Computed values

With HSE, we obtain for ScLaO3 (No. 156) a calculated band gap of 5.10 eV. As measured, ScLaO3 (Pnma) has a band gap of 6.0 eV (onset of optical conductivity).

Calculations on MoWS3O (No. 38) with GGA-PBEsol yield a calculated band gap of 0.00 eV.

With r²SCAN, we obtain for AlGa5N6 (No. 157) an electron effective mass of 0.20 m_e.

With EAM (force field), we obtain for AgCo3 (No. 187) a lowest optical phonon at the zone centre (negative if imaginary) of 70.29 cm⁻¹.

With PET-OMat-S (machine-learned potential), we obtain for HgAg (No. 221) an elastic constant C11 of 61.14 GPa, an elastic constant C12 of 66.87 GPa and an elastic constant C44 of 17.53 GPa.

With GGA-PBEsol, we obtain for AlGaIn2O6 (No. 146) (+1% [0001] uniaxial strain) a mean transverse strain of -0.194 %.

Calculations on In4P3As (R3m) (+2% biaxial strain in the (0001) plane) with r²SCAN yield a calculated band gap of 0.57 eV.

Calculations on AlCuRu (No. 216) (+3% biaxial strain in (111), no Poisson relaxation) with vdW-DF2 (remark: without LO-TO splitting) yield a highest zone-center phonon of 219 cm-1.